| Crystal | Space group | System | Method | Remark | Result | expt. |
|---|---|---|---|---|---|---|
| monoclinic ZnReS4 | P2/m | at 12 GPa | DFT (PBEsol) | - | largest Re–ligand distance in the first coordination shell 2.318 angstrom; volume change -8.017 % | - |
| orthorhombic FePtCo6 | Cmcm | - | PET-OMat-S (machine-learned potential) | without LO-TO splitting | highest phonon wavenumber at q = 0 (without LO–TO splitting) 260 cm^-1 | - |
| rhombohedral GeGa2Te4 | R-3m | - | rev-vdW-DF2 | - | cell parameter a 4.094 angstrom; length of lattice vector c 39.12 angstrom; calculated density 6.339 g cm⁻³; nearest-neighbor distance averaged over all atoms 2.815 angstrom; shortest Ga–neighbor distance in the first coordination shell 2.743 angstrom; largest Ga–ligand distance in the first coordination shell 3.064 angstrom | - |
| MnFe5Sn2Ge2 | Cm | +1% uniaxial strain along [100] | DFT (PBE) | - | density of states N(E) averaged over approximately EF ± 0.2 eV 0.523 states/eV per atom; near-EF spin polarization -4.08 %; largest local spin magnetic moment μ_spin 2.167 Bohr magnetons; elastic strain energy 0.978 meV per atom; uniaxial stress (tension positive) 1.967 GPa | - |
| tetragonal SbAlP2 | P-4m2 | - | RPBE | - | average volume per atom 26 Å^3/atom | - |
| α-lithium oxide | - | at 16 GPa | rigid-ion Morse (force field) | - | average volume per atom 7 Å^3/atom | Li2O (Fm-3m) at ambient pressure: volume = 8.23 Å³/atom (diffraction) |
| wurtzite gallium phosphide | P63mc | +1% uniaxial strain along [1-100] | PW91 | - | reciprocal of the direction-averaged inverse hole effective mass 0.268 m_0 | unstrained GaP (sphalerite, F-43m): hole mass = 0.67 m_e |
| LaYGa2O6 | R32 | - | HSEsol | - | calculated Eg (direct) 5.653 eV | - |
| half-Heusler HfPtSn | - | on the lattice of TiPtSn | PBE0 | - | calculated Eg (direct) 3.237 eV | - |
| monoclinic InGaAl2O6 | Cm | +1.5% biaxial strain in the (010) plane | MACE-MPA-0 (machine-learned potential) | - | average volume per atom 11 Å^3/atom | - |
| rhombohedral zinc metatitanate (ZnTiO3) | R-3c | - | SevenNet-0 (machine-learned potential) | - | elastic stiffness coefficient c44 79.56 GPa; Poisson's ratio (Voigt–Reuss–Hill average) 0.317; longitudinal sound velocity vl (polycrystalline) 7.866 km/s; transverse acoustic velocity vT in polycrystalline form 4.075 km/s; Debye temperature from elastic constants 618.4 K | - |
| rock-salt scandium nitride | Fm-3m | +3% biaxial strain in the (001) plane | TPSS | - | average volume per atom 12 Å^3/atom | unstrained ScN (Fm-3m): volume = 11.39 Å³/atom (diffraction) |